Formula, Symmetry, System, Functional, Result, experiment
Ta₂Fe₃Co, P6₃/mmc, -, r²SCAN, atomic volume 13.3 Å³ per atom, -
CsTaS3, Pnma, -, r2SCAN+rVV10, density 4.73 g/cm³; energy relative to competing phases -44 meV per atom; cohesive energy 5.04 eV/atom, -
CsCuO₂, Cmcm, -, r2SCAN+rVV10, E_form -1.17 eV/atom, -
CsP2N3F2, Pmn21, -, r²SCAN, E_form -1.47 eV/atom, -
MgPtO3, R3c, -, vdW-DF-cx, density 8.39 g/cm³; energy relative to competing phases 10 meV per atom, -
orthorhombic LuFeO₃, Pnma, compare: mixture, PBEsol, V_0 (PBEsol) 10.66 Å³ per atom; PBEsol formation energy -2.443 eV/atom; maximum atomic moment m_max at the PBEsol level 3.42 μB, volume 10.94 Å³/atom (diffraction)
BiNiF6, R-3, -, r2SCAN+U, E_form -2.22 eV/atom, -
Cu2Se, Cmcm, -, r²SCAN, atomic volume 17.8 Å³ per atom, Cu2Se (F-43m): volume 16.60 Å³/atom (diffraction)
LaAuAl, Imm2, compare: elements, RPBE, GGA-RPBE atomic volume 24.49 Å³ per atom; RPBE enthalpy of formation ΔH_f at 0 K -0.759 eV/atom, -
CaB₄ (calcium tetraboride), Pnma, -, r²SCAN, E_form -0.39 eV/atom, -
PdCd, P4/mmm, -, BEEF-vdW, density 10.10 g/cm³; density of states at the Fermi level 0.29 per eV per atom, -
MgTa2O4, Pnnm, -, r²SCAN, density 9.63 g/cm³; energy relative to competing phases 43 meV per atom; cohesive energy 6.86 eV/atom, -
K2MoBr2Cl4, I4/m, -, r2SCAN+U+rVV10, density 3.19 g/cm³; energy relative to competing phases 4 meV per atom, -
EuBe3Al2O7, Cm, -, "r2SCAN+U, with Eu²⁺ and U = 5 eV", position of the lowest unoccupied 4f level (r2SCAN+U) 12.5 eV; top of the occupied 4f states (r2SCAN+U) 2.0 eV, -
Heusler LiPd₂Si, -, -, "PBEsol, harmonic", "lowest Γ-point optical phonon frequency (PBEsol, negative if imaginary) 144 1/cm; PBEsol maximum zone-center phonon frequency without the nonanalytic term 444 1/cm; lowest phonon frequency at cell-doubling q-points (PBEsol, negative if imaginary) 94 1/cm; most negative imaginary-mode wavenumber calculated with the PBEsol functional (0 if none) 0 1/cm; highest phonon frequency calculated with PBEsol 445 1/cm; average phonon frequency (PBEsol) 232 1/cm", -
NiCu₂ZnSb₂, Pmm2, -, r²SCAN, bulk modulus 101 GPa, -